Simulation summary

Task: estimate the DFT-PBEsol result for a neutral In antisite on the As site (site 1 of 2) in In<sub>2</sub>AsSb (No. 160) (cell size N<sub>atoms</sub> = 32).
Answer: total spin magnetic moment of the cell 0.067 Bohr magnetons and highest spin moment of any atom 0.007 Bohr magnetons

Task: estimate the DFT-PBE result for CoPdGe<sub>2</sub> (No. 4).
Answer: DOS near E<sub>F</sub> (about ±0.2 eV) 0.512 states/eV per atom

Q: What does DFT-PBEsol give for the (110) surface of W5Re2 (C2/m) (12.9 Å film)?
A: The DOS near E<sub>F</sub> (about ±0.2 eV) is 0.871 states/eV per atom.

Q: What does DFT-PBE give for a substitutional Ba dopant in hcp cesium (1/36 substitution) (remark: doubtful)?
A: The lattice constant c is 8.738 Å.

Q: What does DFT-PBEsol give for a (11-20)-oriented wurtzite indium nitride surface (No. 186) (d<sub>slab</sub> = 5.4 Å)?
A: The calculated smallest valence-to-conduction band gap at the same k-point is 0.368 eV.
Measurements on bulk InN (P63mc) find a band gap of 0.7 eV (photoluminescence).

Q: What does DFT (LDA) give for Nb substituting for Ta in TaMoC2 (P-6m2) (11.1% Nb)?
A: The DOS near E<sub>F</sub> (about ±0.4 eV) is 0.527 states/eV per atom.

Task: estimate the DFT-PBE result for a (010)-oriented Cd<sub>5</sub>HgSe<sub>3</sub>Te<sub>3</sub> surface (No. 8) (d<sub>slab</sub> = 6.7 Å) (remark: doubtful: it includes the strain energy of another functional's geometry).
Answer: γ<sub>surf</sub> 0.23 J/m²

Task: estimate the LDA (VWN) result for a (0001)-oriented LuAl<sub>3</sub> surface (No. 194) (d<sub>slab</sub> = 4.6 Å) (remark: doubtful: it includes the strain energy of another functional's geometry).
Answer: γ<sub>surf</sub> 1.36 J/m²

Task: estimate the HSEsol result for a (11-20)-oriented Al<sub>2</sub>AsSb surface (No. 156) (d<sub>slab</sub> = 6.3 Å).
Answer: electron affinity 4.40 eV

Q: What does MS2 give for the (100) surface of VCoSi (Pnma) (11.8 Å film)?
A: The workfunction is 4.80 eV.

Task: estimate the DFT-PBEsol result for the neutral Ag self-interstitial in Ag<sub>4</sub>Bi<sub>4</sub>Se<sub>7</sub>S (No. 160) (cell size N<sub>atoms</sub> = 32).
Answer: calculated gap between the highest occupied and lowest unoccupied levels 0.000 eV

Task: estimate the DFT-PBEsol result for a (110)-oriented TiCoCuAl surface (No. 25) (d<sub>slab</sub> = 8.7 Å).
Answer: γ<sub>surf</sub> 1.70 J/m²

Q: What does DFT-PBEsol give for a (110)-oriented TiSnS<sub>4</sub> surface (No. 74) (d<sub>slab</sub> = 10.2 Å)?
A: The ionization energy is 6.29 eV.

Task: estimate the PBE+D3(BJ) result for a freestanding sheet of WSSe (No. 164) (3L).
Answer: calculated band-gap energy 0.90 eV
In the lab, WSSe (P3m1) shows an optical gap of 1.9 eV (film, 1 layer, 0 K, photoluminescence).

Task: estimate the r2SCAN+D3(BJ) result for a freestanding sheet of PAsO<sub>4</sub> (No. 62) (1 ML) (remark: doubtful).
Answer: harmonic average of the effective mass of holes over crystal directions 4.772 mₑ

Q: What does DFT-PBEsol give for CoCuAl2 (Pmn21)?
A: The DOS near E<sub>F</sub> (about ±0.2 eV) is 0.463 states/eV per atom.

Task: estimate the DFT (LDA) result for the (10-10) surface of C14 Laves phase NbFe2 (P63/mmc) (8.1 Å film).
Answer: net spin moment 0.66 μB per atom

Q: What does PBE+D3 give for a (111)-oriented fluorite-type lutetium dihydride surface (No. 225) (d<sub>slab</sub> = 11.6 Å)?
A: The calculated band-gap energy is 0.00 eV.
In experiments on bulk LuH2 (cubic fluorite, Fm-3m), the band gap is 0 eV (metallic, no gap).

Q: What does DFT-PBEsol give for the (010) surface of SnGeS2 (Cm) (7.8 Å film)?
A: The mean nearest-neighbor separation is 2.489 Å, the film thickness t from the outermost nuclear positions is 6.253 Å and the shortest interatomic distance is 2.422 Å.

Task: estimate the DFT-PBE result for BaNi2As2 (C2/m).
Answer: DOS near E<sub>F</sub> (about ±0.2 eV) 0.696 states/eV per atom

Task: estimate the PBE+D3(BJ) result for Sb at the Mo position in TaMoS<sub>2</sub>Te<sub>2</sub> (No. 187) (1/4 substitution) (remark: doubtful).
Answer: DOS near E<sub>F</sub> (about ±0.4 eV) 0.591 states/eV per atom

Q: What does DFT (LDA) give for Mg<sub>3</sub>Cd<sub>5</sub>Hg<sub>2</sub>S<sub>2</sub>Se<sub>8</sub> (No. 6) (remark: doubtful: the gap is so narrow that the bands may be inverted)?
A: The electron band mass is 0.05 mₑ.

Q: What does rev-vdW-DF2 give for a neutral Se vacancy in MoSeTe (No. 187) (cell size N<sub>atoms</sub> = 24)?
A: The average displacement of first-nearest-neighbor atoms away from the defect site is -0.023 Å and the maximum host-atom displacement Δr<sub>max</sub> is 0.040 Å.

Task: estimate the DFT-PBEsol result for a freestanding sheet of Ti<sub>2</sub>SSe<sub>3</sub> (remark: doubtful).
Answer: workfunction 5.36 eV

Task: estimate the SCAN result for Ge at the P position in NaSnP (No. 36) (1 in every 8, with +1% equibiaxial strain parallel to (10-10) in the ordered crystal's frame) (remark: doubtful: the moment doesn't fit the electron count, so bands are partly filled on this k-mesh).
Answer: total spin magnetic moment of the cell 0.694 Bohr magnetons and highest spin moment of any atom 0.098 Bohr magnetons

Task: estimate the TPSS result for ZrTiVN<sub>3</sub> (No. 156).
Answer: DOS near E<sub>F</sub> (about ±0.4 eV) 0.541 states/eV per atom

Task: estimate the DFT (r2SCAN) result for Ba2SnO4 (Pbam).
Answer: lattice parameter a 6.468 Å, length of lattice vector b 10.58 Å and lattice constant c 3.452 Å

Q: What does PBE0@PBE give for a sheet of PbSeO3 (P21/m) (1 layer)?
A: The calculated band-gap energy is 5.61 eV.
In experiments on bulk PbSeO3 (P21/m), the band gap is 3.17 eV.

Task: estimate the DFT (r2SCAN) result for a (001)-oriented cubic zirconium nitride surface (d<sub>slab</sub> = 9.1 Å).
Answer: workfunction 1.90 eV
Experiment gives ZrN (Fm-3m) a work function of 3.9 eV.

Task: estimate the MACE-MPA-0 (machine-learned potential) result for a neutral Nb antisite on the Mo site in TiNb<sub>2</sub>MoN<sub>4</sub> (No. 164) (supercell size: 32 atoms, reference: pure elements).
Answer: ΔE<sub>f</sub> -1.41 eV

Task: estimate the DFT-PBE result for the (010) surface of W2GeSi3 (Amm2) (9.1 Å film) (remark: doubtful).
Answer: DOS near E<sub>F</sub> (about ±0.2 eV) 0.490 states/eV per atom

Q: What does r2SCAN+rVV10 give for MnFeAlGaF<sub>10</sub> (No. 8)?
A: The net spin moment is 0.64 μB per atom.